[GGA-PBEsol] (100)-oriented tetragonal AlFeMn surface (I4mm), 9.3 Å film (remark: doubtful): net spin moment = 0.54 μB per atom
[DFT-LDA] Pb6SnSe4Te3 (Cm): calculated HOMO-LUMO energy gap ΔE_HL = 0.189 eV
[MACE-MPA-0 (machine-learned potential)] tetragonal USbSe (P4/nmm): average volume per atom = 24.9 Å3/atom [experiment: volume = 25.20 Å³/atom (diffraction)]
[BEEF-vdW] orthorhombic NiMg₂O₄ (Cmmm): average volume per atom = 10.5 Å3/atom